DFT results

Experiment gives GeO2 (P42/mnm) a volume of 9.26 Å³/atom (diffraction). rigid-ion Morse (force field) predicts that GeO2 in C2/m, No. 12 has an average volume per atom of 24.0 Å³ per atom.
hybrid DFT (HSE06) predicts that LaAu2GeSb in P4/nmm, No. 129 (remark: doubtful: it includes the strain energy of another functional's geometry) has a ΔHf of -0.64 eV per atom.
In experiments on C20H16 (P-1) at ambient pressure, the volume is 9.36 Å³/atom (143 K, diffraction). rVV10 predicts that C20H16 in P-1, No. 2 (under 4.5 GPa pressure) (remark: doubtful: the cell isn't fully relaxed) has an average volume per atom of 7.6 Å³ per atom.
PBEsol0 gives Be4Zn2Se5Te in P3m1, No. 156 a calculated band gap of 3.48 eV.
SevenNet-0 (machine-learned potential) predicts that MoSiC2 in P-4m2, No. 115 (under 5 GPa pressure) (remark: without LO-TO splitting) has a highest phonon wavenumber at q = 0 (without LO–TO splitting) of 710 cm^-1.
MACE-MPA-0 (machine-learned potential) gives Mn5Co3PtNi in P4mm, No. 99 an average volume per atom of 12.7 Å³ per atom.
DFT-PBEsol gives Zr3TiC2Sn2 in P3m1 (+1.2% uniaxial strain along [11-20]) a N(E) within ~0.2 eV of EF of 0.428 states/eV per atom, a strain-induced change in total energy of 1.377 meV/atom and a uniaxial tensile stress (negative in compression) of 2.166 GPa.
PET-OMAD-S (machine-learned potential) predicts that ZrGeO4 in P4/nbm, No. 125 (ε_biax = +2% in the (001) plane) has a strain-induced change in total energy of 10.30 meV/atom and a mean in-plane stress σ∥ (positive = tensile) of 7.817 GPa.
PET-OMat-S (machine-learned potential) predicts that CdSn3S3Te in R3m has an elastic stiffness constant C11 of 39.54 GPa, an elastic stiffness constant C12 of 16.98 GPa, an elastic stiffness constant C13 of 7.43 GPa, an elastic stiffness constant C33 of 25.68 GPa and an elastic stiffness constant C44 of -1.52 GPa.
hybrid DFT (HSE06) predicts that La4Tl2O in I4/mmm has a ΔHf of -1.17 eV per atom.
HSE06@PBE gives GaAl3Sb4 in P-43m a calculated band gap of 1.02 eV.
hybrid DFT (HSE06) gives Ga4Al2AsSb5 in C2, No. 5 an average volume per atom of 27.9 Å³ per atom.
DFT (r2SCAN) gives PtAg3Cu4 in Pmm2, No. 25 (ε_biax = +1.5% in the (010) plane) a longest Pt–neighbour distance in the first coordination sphere of 2.835 Å and a strain component in the direction normal to (010) of -2.067 %.
In the lab, SiC (6H, P63mc) shows a band gap of 3.03 eV (300 K). HLE16 predicts that 87R-SiC has a calculated band gap of 2.69 eV.
PBEsol+D3 predicts that Au3Cu3P2S8 in P1, No. 1 (remark: doubtful: it includes the strain energy of another functional's geometry) has a ΔHf of -0.17 eV per atom.
PET-OMat-S (machine-learned potential) predicts that Cr3Ni in Pm-3n, No. 223 has an average volume per atom of 11.3 Å³ per atom.